Task: estimate the r2SCAN meta-GGA result for La2AsSe (P4/mmm).
Answer: atomic volume 29.1 Å3/atom

Q: What does DFT (PBEsol) give for AlMo₄Nb₈Ta₃ (Pm3̄m, cubic)?
A: The calculated bandgap is 0.00 eV.

Q: What does BLYP give for CCdSc₂Sn (P4/mmm, tetragonal)?
A: The heat of formation is -0.40 eV atom⁻¹.

Q: What does DFT (PBEsol) give for Li₅OP (P4/mmm, tetragonal)?
A: The atomic volume is 11.0 Å3/atom.

Q: What does MACE-MPA-0 (machine-learned potential) give for AgAuPd₂Sn₄ (P3̄m1, trigonal)?
A: The lowest Γ-point phonon frequency excluding acoustic modes (imaginary reported as negative) is 43.40 cm-1.

Q: What does r2SCAN meta-GGA give for PtYb (Pm3̄m, cubic) (remark: doubtful: the average over energy may be far from the value at the Fermi level itself, and can even change the other way)?
A: The density of electronic states g(E) within roughly 0.2 eV on either side of the Fermi level is 9.296 states/eV per atom.

Q: What does DFT (PBEsol) give for Ba₂CoNPt (P4/mmm, tetragonal) (lattice fixed to that of Ca₂CoPtN)?
A: The density of electronic states g(E) within roughly 0.2 eV on either side of the Fermi level is 0.338 states/eV per atom, the elastic stiffness constant C11 is 339.7 GPa, the elastic stiffness constant C12 is 102.2 GPa, the elastic stiffness constant C13 is 124.0 GPa, the elastic stiffness constant C33 is 432.6 GPa and the elastic stiffness constant C44 is 41.85 GPa.

Q: What does TPSSh give for Cd₃MgS₂Se₂ (R3m, rhombohedral) (+2% (0001) biaxial strain)?
A: The calculated minimum vertical band gap is 1.174 eV.

Q: What does DFT (PBEsol) give for Ag₅Ge (C2/m, monoclinic)?
A: The density of electronic states g(E) within roughly 0.2 eV on either side of the Fermi level is 0.284 states/eV per atom.

Q: What does HSE06 hybrid DFT give for Cd₈NbTi (P4/m, tetragonal) (lattice fixed to that of TiNbAu₈)?
A: The magnetic moment per atom is 0.42 μ_B/atom.

Q: What does DFT (PBEsol) give for MnSnTe₄Tl₂ (I4̄2m, tetragonal) (+1% (001) biaxial strain)?
A: The magnetic moment per atom is 0.00 μ_B/atom.

Q: What does HSEsol give for Ca2Ga2O5 (Ima2) (+1.2% uniaxial strain along [010])?
A: The calculated minimum vertical band gap is 3.771 eV and the median optical transition energy is 10.72 eV.

Q: What does rVV10 give for p-chloranil (C₆Cl₄O₂) (under 4.5 GPa)?
A: The calculated minimum vertical band gap is 1.074 eV.

Q: What does SevenNet-0 (machine-learned potential) give for CdPb₃Se₂Te₂ (R3̄m, rhombohedral)?
A: The elastic stiffness constant C44 is 26.72 GPa, the polycrystalline Poisson's ratio ν (Hill average) is 0.339, the longitudinal sound velocity vl (polycrystalline) is 2.846 km s⁻¹, the speed of sound (shear waves, polycrystal) is 1.403 km s⁻¹ and the Debye characteristic temperature from elastic data is 149.9 K.

Task: estimate the HSE06 hybrid DFT result for alpha-strontium aluminate (-1.5% (010) biaxial strain).
Answer: calculated bandgap 6.04 eV
In experiments on unstrained SrAl2O4 (P21), the band gap is 6.5 eV.

Q: What does DFT (PBEsol) give for As₂KNa₅ (Immm, orthorhombic)?
A: The heat of formation is -0.34 eV atom⁻¹.

Task: estimate the WC result for IrNi₂PtW₂ (P4mm, tetragonal) (lattice fixed to that of W₂CoPtNi₂) (remark: doubtful).
Answer: density of electronic states g(E) within roughly 0.2 eV on either side of the Fermi level 0.958 states/eV per atom

Task: estimate the rVV10 result for C₁₅H₇Cl₂N₄O₂ (P2₁/c, monoclinic) (under 1 GPa) (remark: doubtful: the gap is so narrow that the bands may be inverted).
Answer: hole effective mass (harmonic mean over directions) 0.827 m_0

Q: What does r²SCAN+D3(BJ) give for Nb₃S₈Ta (Imm2, orthorhombic) (under 4.5 GPa)?
A: The atomic volume is 17.7 Å3/atom.

Task: estimate the DFT (PBEsol) result for Ru3GaC (Pm-3m).
Answer: atomic volume 12.6 Å3/atom

Q: What does rev-vdW-DF2 give for WVS2Te2 (P-6m2) (no spin)?
A: The density of electronic states g(E) within roughly 0.4 eV on either side of the Fermi level is 0.738 states/eV per atom and the energy relative to the solution obtained from ferromagnetic initial spins is 6.09 meV per V atom.

Task: estimate the rSCAN result for BiF3 (P63/mmc).
Answer: hole effective mass (harmonic mean over directions) 1.670 m_0

Q: What does r²SCAN+D3(BJ) give for C3H5N9 (P-1) (-1% biaxial strain in the (001) plane)?
A: The atomic volume is 9.5 Å3/atom.
Measurements on unstrained C3H5N9 (P-1) find a volume of 9.92 Å³/atom (150 K, diffraction).

Q: What does DFT (PBEsol) give for Cr₂MoN₄V (P3m1, trigonal) (P3m1-ordered, unlike-pair fraction 4%)?
A: The atomic volume is 8.5 Å3/atom.